Calculated properties

## WV2Ru [Fm-3m]
r2SCAN meta-GGA results
mean density of states in a window of roughly ±0.2 eV centred on EF: 0.425 states/eV per atom
⟨vF⟩: 3.168 10⁵ m/s

## alpha-Ti [P63/mmc, No. 194]
r2SCAN meta-GGA results
mean density of states in a window of roughly ±0.2 eV centred on EF: 0.902 states/eV per atom
⟨vF⟩: 3.159 10⁵ m/s
free-carrier plasma energy averaged over all directions: 3.906 eV
basal-plane Drude plasma energy ħω_p: 3.844 eV
free-carrier plasma energy in the c direction: 4.027 eV
⟨ρλ⟩ (orientational average): 12.07 10⁻¹⁶ Ω m²
measured: plasma energy = 2.52 eV (Drude fit by eye to infrared optical constants)

## MoCoCu2 [P4mm, No. 99], on the lattice of TiCoCu2
GGA-PBE results
mean density of states in a window of roughly ±0.2 eV centred on EF: 1.128 states/eV per atom
⟨vF⟩: 1.704 10⁵ m/s
maximum atom-resolved spin moment: 0.000 μ_B

## B1 ZnSe
optB88-vdW results
remark: doubtful
mean density of states in a window of roughly ±0.2 eV centred on EF: 0.241 states/eV per atom

## TiTaGe2 [P4/mmm, No. 123]
r2SCAN meta-GGA results
mean density of states in a window of roughly ±0.2 eV centred on EF: 0.711 states/eV per atom
free-carrier plasma energy averaged over all directions: 6.350 eV
basal-plane Drude plasma energy ħω_p: 6.768 eV
free-carrier plasma energy in the c direction: 5.418 eV
⟨ρλ⟩ (orientational average): 7.806 10⁻¹⁶ Ω m²
product of resistivity and electron mean free path in the ab plane: 7.135 10⁻¹⁶ Ω m²

## B2 CoAl [Pm-3m, No. 221]
GGA-PBEsol results
mean density of states in a window of roughly ±0.2 eV centred on EF: 0.419 states/eV per atom
free-carrier plasma energy averaged over all directions: 4.035 eV
⟨ρλ⟩ (orientational average): 17.04 10⁻¹⁶ Ω m²
basal-plane Drude plasma energy ħω_p: 3.995 eV
free-carrier plasma energy in the c direction: 3.993 eV
product of resistivity and electron mean free path in the ab plane: 17.16 10⁻¹⁶ Ω m²

## NbWCo6 [P-6m2, No. 187]
GGA-PBE results
mean density of states in a window of roughly ±0.2 eV centred on EF: 1.026 states/eV per atom

## B2 RuHf
GGA-PBE results
mean density of states in a window of roughly ±0.2 eV centred on EF: 0.250 states/eV per atom
⟨vF⟩: 6.751 10⁵ m/s